Crystal	Space group	System	Method	Remark	Result	measured
ordered Pt₅Al₀.₅Ga₀.₅As	I4/mmm	-	HSE	-	computed band gap 0.00 eV	-
V2Se5	Pmmn	-	B3PW91	-	onset of strong absorption (10 per μm) 1.593 eV; reflectance at 589 nm 36.12 %; refractive index at 589 nm 3.276; extinction coefficient at 589 nm 1.493; refractive index at 193 nm 1.058; extinction coefficient at 193 nm 1.560	-
Ti₅Co₆Ta	Cmmm	-	r²SCAN	-	magnetic moment 0.53 μB per atom	-
V3NbAl2N2	P3m1	-	GGA-PBEsol	-	density of states within about 0.2 eV of the Fermi level 0.608 states/eV per atom	-
Pb₅Ge₄Si₇	Pm	-	r²SCAN	-	mean distance from the Pb site to its 4 nearest neighbours 2.839 Å	-
lithium hexahydridoplatinate(IV) (Li₂PtH₆)	Fm3̄m	under uniaxial strain of -2% in the [110] direction	vdW-DF-C09	-	computed smallest direct gap 4.175 eV	-
Tl₃Pd₂Y	P6/mmm	-	HSE	-	formation energy -0.31 eV per atom	-
rock-salt GaTe	Fm-3m	at 6 GPa	r²SCAN	-	volume 23.0 Å³ per atom	GaTe (C2/m) at ambient pressure: volume 29.94 Å³/atom (diffraction)
UO₂H₂	R3̄m	-	SevenNet-l3i5+D3(BJ) (machine-learned potential)	-	elastic constant C44 8.48 GPa; Poisson's ratio (Hill average) 0.288; longitudinal speed of sound in a polycrystal 3.192 km/s; transverse speed of sound in a polycrystal 1.742 km/s; elastic Debye temperature 229.8 K	-
AgLiB₂S₄	I4̄	-	PET-MAD-S 1.6 (machine-learned potential)	without LO-TO splitting	highest zone-center phonon 656 cm⁻¹	-
AlCu5	P2/m	-	MACE-MPA-0 (machine-learned potential)	-	formation energy -0.09 eV per atom	-
In₂Ni₃Te₂	C2/m	-	GGA-PBEsol	-	density of states within about 0.2 eV of the Fermi level 0.471 states/eV per atom	-
Si₃NbC₂N₂	R3m	-	AM05	doubtful: it includes the strain energy of another functional's geometry	formation energy -0.24 eV per atom	-
ZrGaAl2	P4/mmm	-	vdW-DF2	-	density of states within about 0.2 eV of the Fermi level 0.506 states/eV per atom; mean Fermi velocity 6.546 10⁵ m/s; shear modulus (Hill average) 36.89 GPa; Young's modulus (Hill average) 95.96 GPa; elastic constant C11 131.7 GPa; elastic constant C12 59.99 GPa	-
Rh2Pt7	P-31m	-	r2SCAN+SOC	-	computed band gap 0.00 eV	-
Ruddlesden-Popper Zn₂K₃F₇	-	-	HSE	-	computed smallest direct gap 7.806 eV; median energy of the optical transitions 17.81 eV	-